First-principles data

Task: estimate the r2SCAN result for LaScPd₂In₂ [#164].
Answer: density of states N(E) averaged over approximately E_F ± 0.4 eV 0.630 states/eV per atom

Q: What does r2SCAN give for RbKH₂S₂O₆ [#1] (1 + 1 superlattice) (remark: doubtful)?
A: The orientationally averaged effective hole mass (harmonic average) is 4.449 m_0.

Q: What does PBEsol give for Fe₂PtNi₃ [#123]?
A: The ΔH_f is -0.03 eV/atom.

Task: estimate the HSE06 result for CoCu₂ [#63] (remark: doubtful: it includes the strain energy of another functional's geometry).
Answer: ΔH_f 0.09 eV/atom

Q: What does PET-OMat-S (machine-learned potential) give for Sr₂Mg₂BiSb [#129] (2 + 2 superlattice)?
A: The V/N is 30.9 Å³ per atom.

Q: What does SevenNet-0 (machine-learned potential) give for Co₄NiPt [#31] (2 + 2 superlattice)?
A: The Debye temperature Θ_D from the average sound velocity is 322.4 K.

Q: What does HSE06 give for Co₂NiCuAl₂In₂ [#25] (1 + 1 superlattice)?
A: The calculated VBM–CBM gap is 0.00 eV.

Task: estimate the PET-OMat-S (machine-learned potential) result for Zn₂Pb₂PBi₂Sb [#1].
Answer: V/N 33.0 Å³ per atom

Task: estimate the r²SCAN+rVV10 result for Sc₂NiRuGa₂ [#51] (2 + 2 superlattice).
Answer: ΔH_f -0.63 eV/atom

Task: estimate the PBEsol result for Au₄In₄SnBi [#156] (2 + 2 superlattice).
Answer: calculated VBM–CBM gap 0.00 eV

Task: estimate the HSE06 result for AgGa₃AsPSe₂ [#25] (3 + 3 superlattice).
Answer: P–neighbour distance averaged over the 4 closest atoms 2.380 angstrom

Task: estimate the r2SCAN result for BaHOBr [#186] (remark: doubtful: two programs disagree under PBEsol).
Answer: orientationally averaged effective hole mass (harmonic average) 1.997 m_0

Q: What does r²SCAN-L give for AuNiO₂ [#166]?
A: The calculated VBM–CBM gap is 0.00 eV.

Q: What does TM give for ZrCrV₄C₂ [#38] (1 + 1 superlattice)?
A: The calculated VBM–CBM gap is 0.00 eV.

Q: What does PBEsol give for Nb₃Si [#59]?
A: The ΔH_f is -0.25 eV/atom.

Task: estimate the PBEsol result for Al2SnBi2 [I4/mmm].
Answer: density of states N(E) averaged over approximately E_F ± 0.4 eV 0.540 states/eV per atom

Task: estimate the r2SCAN result for Pd₃Sn [#59].
Answer: V/N 16.1 Å³ per atom
In the lab, Pd3Sn (Pm-3m) shows a volume of 15.61 Å³/atom (diffraction).

Task: estimate the HSE06 result for BaSr₂TeSeS [#1] (2 + 2 superlattice).
Answer: calculated VBM–CBM gap 2.72 eV

Task: estimate the PBEsol result for NiZnGa [#131].
Answer: calculated VBM–CBM gap 0.00 eV

Task: estimate the SCAN result for MnNbCo₄ [#216] (1 + 1 superlattice).
Answer: total magnetic moment per atom 1.50 Bohr magnetons per atom

Q: What does HSE06 give for chalcopyrite MgSiP2 [I-42d]?
A: The average electron effective mass is 0.34 m_0.

Q: What does HSE06 give for Sc₂AlGaN₄ [#6] (1 + 1 superlattice) (remark: doubtful: it includes the strain energy of another functional's geometry)?
A: The ΔH_f is -1.40 eV/atom.

Q: What does PBEsol give for FeNiZn₄CdAg [#47] (1 + 1 superlattice)?
A: The mass per unit volume is 8.901 g/cc, the avg. NN distance r_NN is 2.670 angstrom, the unit cell dimension a is 3.727 angstrom, the b is 5.463 angstrom, the unit-cell parameter c is 5.463 angstrom and the Cd–neighbour distance averaged over the 12 closest atoms is 2.719 angstrom.

Task: estimate the HSE06 result for CoCu2Ni2 [I4mm].
Answer: density of states N(E) averaged over approximately E_F ± 0.4 eV 0.393 states/eV per atom, spin polarisation near the Fermi level -44.43 % and largest local magnetic moment (spin contribution) 2.154 Bohr magnetons

Task: estimate the PET-OMat-S (machine-learned potential) result for TiTcNiAl [F-43m].
Answer: ΔH_f -0.53 eV/atom

Q: What does PBEsol give for Mo₂Ag₂CuAl₃ [#99]?
A: The calculated VBM–CBM gap is 0.00 eV.

Task: estimate the BEEF-vdW result for NbMoS₄ [#160] (2 + 2 superlattice).
Answer: V/N 20.1 Å³ per atom

Q: What does rev-vdW-DF2 give for ZrTiSeTe₃ [#6]?
A: The V/N is 27.0 Å³ per atom.

Q: What does EAM (force field) give for AgAu [Pbcm] (2 + 2 superlattice)?
A: The K_0 is 126 GPa.

Task: estimate the PET-OMat-S (machine-learned potential) result for TaNbN₂ [#57] (2 + 2 superlattice).
Answer: ΔH_f -1.09 eV/atom

Q: What does HSE06 give for TiAlRu [#51] (2 + 2 superlattice)?
A: The calculated VBM–CBM gap is 0.00 eV.

Task: estimate the r2SCAN result for NaPoS₂ [#141].
Answer: density of states N(E) averaged over approximately E_F ± 0.4 eV 0.208 states/eV per atom